Computed values

Experimentally, GaAs (F-43m) has a volume of 22.59 Å³/atom (diffraction). We ran PET-MAD-S 1.6+D3(BJ) (machine-learned potential) on wurtzite GaAs [P63mc] and found that its atomic volume is 22 A^3/atom. We ran PET-OMAD-S (machine-learned potential) on Ti2Nb2MoN5 [Cm] (+3.6% biaxial strain in the (001) plane, other dimensions held) and found that its energy relative to the unstrained structure is 48.01 meV per atom and its mean in-plane stress σ∥ (positive = tensile) is 18.62 GPa.